DFT results

1. YCuW2O8 in P-1: HSE06 hybrid DFT median photon energy hν for optical transitions 7.538 eV
2. monoclinic Ge2 Si1(001) surface in P21, No. 4, d_slab = 11.7 Å, hydrogen termination: HSE06 hybrid DFT CBM depth below vacuum 3.38 eV
3. alpha-nickel molybdate: PBEsol+U max. atomic spin moment ms 1.645 μB [lab value: ordered moment 1.45 μB (for Ni, 1.5 K, neutron powder diffraction)]
4. monoclinic Bi5 S3 Sb1 Te6 in Cm, No. 8: HSE06+D3(BJ) (remark: doubtful: it includes the strain energy of another functional's geometry) enthalpy of formation -0.25 eV per atom
5. FrSnAs in P63mc, (10-10) surface, 3.7 Å film: HSE06 hybrid DFT (remark: doubtful: it includes the strain energy of another functional's geometry) surface energy σ 0.31 J/m2
6. trigonal niobium digermanide in P3212, No. 153, Mg substituting for Ge, substitution level 1/18: r2SCAN+SOC density of states within about 0.4 eV of the Fermi energy 0.324 states/eV per atom
7. tetragonal Ir3 Si1(101) surface in I4/mcm, No. 140, film thickness 10.9 Å: r2SCAN+SOC density of states within about 0.2 eV of the Fermi energy 0.711 states/eV per atom
8. monoclinic Fe1 O3 Rb3 in C2/m, No. 12, Co substituting for Fe, substitution level 1/6: DFT (PBEsol) energy of substitution 1.22 eV
9. Sc6PdSi2 in P31m: HSE06 hybrid DFT density of states within about 0.4 eV of the Fermi energy 0.915 states/eV per atom
10. layered LiRhO2(11-20) surface in R-3m, No. 166, film thickness 7.6 Å: r2SCAN meta-GGA surface energy σ 2.34 J/m2
11. TiCl2 in R3m: rVV10 (remark: doubtful) directional harmonic mean hole mass ⟨1/mh*⟩⁻¹ 1.469 m0
12. tetragonal Al3 Ni2 Ta1 in P4/mmm, No. 123, neutral vacant Ni site, 24-atom supercell: r2SCAN meta-GGA mean outward NN displacement Δr around the defect -0.057 Å, largest host-atom relaxation distance 0.061 Å